DFT results

Calculations on Ta (space group #139) with PBE yield a mean density of states in a window of roughly ±0.4 eV centred on EF of 1.184 states/eV per atom.
Calculations on Mn2AlO4 (space group #74) ((001) biaxial strain, ε = +1%) with PBE (remark: doubtful) yield a mean density of states in a window of roughly ±0.4 eV centred on EF of 0.344 states/eV per atom.
Calculations on TaW (space group I41/amd) with LDA yield a mean density of states in a window of roughly ±0.4 eV centred on EF of 0.722 states/eV per atom.
With LAK, we obtain for ZrNbTi2O8 (space group #21) (remark: doubtful) a mean density of states in a window of roughly ±0.4 eV centred on EF of 0.275 states/eV per atom and a spin polarisation of the electronic states near the Fermi level of 78.29 %.
With r2SCAN, we obtain for Ti3WSi8 (space group #38) (uniaxial [100] strain of +2%) a mean density of states in a window of roughly ±0.4 eV centred on EF of 0.376 states/eV per atom, an elastic strain energy of 4.395 meV/atom and an axial stress under uniaxial loading (tensile positive) of 5.052 GPa.
Calculations on Hf2VN3 (space group Immm) (spins ferromagnetic) with r2SCAN yield a mean density of states in a window of roughly ±0.4 eV centred on EF of 0.263 states/eV per atom, a spin polarisation of the electronic states near the Fermi level of 15.08 % and a maximum site-projected spin moment of 1.758 μ_B.
Calculations on ordered NbTi3Si3.5Ge0.5 (space group #47) (at a pressure of 6 GPa) with r2SCAN yield a mean density of states in a window of roughly ±0.4 eV centred on EF of 0.531 states/eV per atom.
With LDA, we obtain for ordered W0.75Mo0.25Si2 (space group #12) (at a pressure of 8 GPa) a mean density of states in a window of roughly ±0.4 eV centred on EF of 0.118 states/eV per atom.
Calculations on Mn2IrPd (space group #12) ((001) biaxial strain, ε = +2%) with TPSS yield a mean density of states in a window of roughly ±0.4 eV centred on EF of 0.873 states/eV per atom and a maximum site-projected spin moment of 3.325 μ_B.
With AM05, we obtain for LiPbTiH6 (space group P4/nmm) a mean density of states in a window of roughly ±0.4 eV centred on EF of 0.329 states/eV per atom, a spin polarisation of the electronic states near the Fermi level of 60.76 % and a maximum site-projected spin moment of 0.563 μ_B.
With LDA, we obtain for PtSTe (space group #8) (uniaxial [010] strain of -1.5%) a mean density of states in a window of roughly ±0.4 eV centred on EF of 0.302 states/eV per atom.
With PBE, we obtain for MnAu (space group #12) a mean density of states in a window of roughly ±0.4 eV centred on EF of 0.766 states/eV per atom and a maximum site-projected spin moment of 3.571 μ_B. Experimentally, MnAu (CsCl type, tetragonally distorted at room temperature, P4/mmm) has an ordered moment of 4.6 μB (for Mn, extrapolated to 0 K).
With PBEsol, we obtain for Li2NbO2 (space group #12) a mean density of states in a window of roughly ±0.4 eV centred on EF of 0.195 states/eV per atom.
Calculations on ordered NiGe0.25Si0.75 (space group #4) ((001) biaxial strain, ε = -3%) with PBE yield a mean density of states in a window of roughly ±0.4 eV centred on EF of 0.295 states/eV per atom, an elastic strain energy of 10.09 meV/atom and a mean in-plane stress σ∥ (positive = tensile) of -3.639 GPa.
Calculations on FeNiO2 (space group #12) ((100) biaxial strain, ε = +1%) with PBE (remark: doubtful) yield a mean density of states in a window of roughly ±0.4 eV centred on EF of 0.725 states/eV per atom.
Calculations on SbBP2 (space group #156) with PBEsol yield a mean density of states in a window of roughly ±0.4 eV centred on EF of 0.274 states/eV per atom.
Calculations on KCoF3 (space group #123) with PBEsol yield a mean density of states in a window of roughly ±0.4 eV centred on EF of 0.689 states/eV per atom and a maximum site-projected spin moment of 2.582 μ_B. Experiment gives it an ordered moment of 3.33 μB (powder, for Co, neutron diffraction).
With LDA, we obtain for NaVO2 (space group #12) a mean density of states in a window of roughly ±0.4 eV centred on EF of 0.569 states/eV per atom and a maximum site-projected spin moment of 1.643 μ_B. In the lab, it shows an ordered moment of 0.98 μB (powder, for V).
With r2SCAN+SOC, we obtain for Th3Tl5 (space group #63) a mean density of states in a window of roughly ±0.4 eV centred on EF of 0.533 states/eV per atom.
With revTPSS, we obtain for ordered W0.5Mo0.5GeSi (space group #8) ((010) biaxial strain, ε = -1%) a mean density of states in a window of roughly ±0.4 eV centred on EF of 0.180 states/eV per atom.
Calculations on Co3S4 (space group Fd-3m) (-0.8% uniaxial strain along [001]) with RPBE yield a mean density of states in a window of roughly ±0.4 eV centred on EF of 0.728 states/eV per atom, an elastic strain energy of 0.344 meV/atom and an axial stress under uniaxial loading (tensile positive) of -0.925 GPa.
With optB88-vdW, we obtain for TaNb5P6 (space group #44) ((010) biaxial strain, ε = -2.4%) a mean density of states in a window of roughly ±0.4 eV centred on EF of 0.239 states/eV per atom.
Calculations on Ta3NbCo8 (space group R3m) (+3% biaxial strain in the (0001) plane) with PBEsol yield a mean density of states in a window of roughly ±0.4 eV centred on EF of 1.545 states/eV per atom, a spin polarisation of the electronic states near the Fermi level of -14.58 % and a maximum site-projected spin moment of 0.701 μ_B.
With LAK, we obtain for NbMo3Se8 (space group #25) (-2.25% biaxial (001) strain at constant perpendicular cell length) (remark: doubtful) a mean density of states in a window of roughly ±0.4 eV centred on EF of 0.250 states/eV per atom.
Calculations on MgMn6Sn6 (space group P6/mmm) (spins ferromagnetic) with PBE yield a mean density of states in a window of roughly ±0.4 eV centred on EF of 0.607 states/eV per atom, a spin polarisation of the electronic states near the Fermi level of -29.31 % and a maximum site-projected spin moment of 2.452 μ_B. Experimentally, MgMn6Sn6 (P6/mmm) has an ordered moment of 2.32 μB (powder, for Mn, 2 K, neutron diffraction).
Calculations on NbCo2 (space group P63/mmc) with PBEsol yield a mean density of states in a window of roughly ±0.4 eV centred on EF of 1.465 states/eV per atom, a spin polarisation of the electronic states near the Fermi level of -6.27 % and a maximum site-projected spin moment of 0.595 μ_B.
Calculations on TiSnSe4 (space group #31) with PBEsol yield a mean density of states in a window of roughly ±0.4 eV centred on EF of 0.398 states/eV per atom.
With WC, we obtain for ordered Hf0.5Ti0.5Ge (space group #59) a mean density of states in a window of roughly ±0.4 eV centred on EF of 0.476 states/eV per atom.
With PBEsol, we obtain for Ta2Nb3VN6 (space group #156) (P3m1 ordered phase, 0% dissimilar pairs) a mean density of states in a window of roughly ±0.4 eV centred on EF of 0.142 states/eV per atom and a total energy with respect to the P3m1 configuration with 10% unlike-atom pairs of 1.348 meV/atom.
With PBEsol, we obtain for TiTaC2 (space group #227) a mean density of states in a window of roughly ±0.4 eV centred on EF of 0.292 states/eV per atom and a relative energy E_rel (reference: R-3m ordering) of 0.132 meV/atom.
Calculations on MnVNP (space group Cc) with LDA (remark: doubtful: the average over energy may be far from the value at the Fermi level itself, and can even change the other way) yield a mean density of states in a window of roughly ±0.4 eV centred on EF of 0.759 states/eV per atom.
Calculations on ZrMoSi4 (space group #3) (uniaxial [001] strain of -1.6%) with PBEsol yield a mean density of states in a window of roughly ±0.4 eV centred on EF of 0.318 states/eV per atom.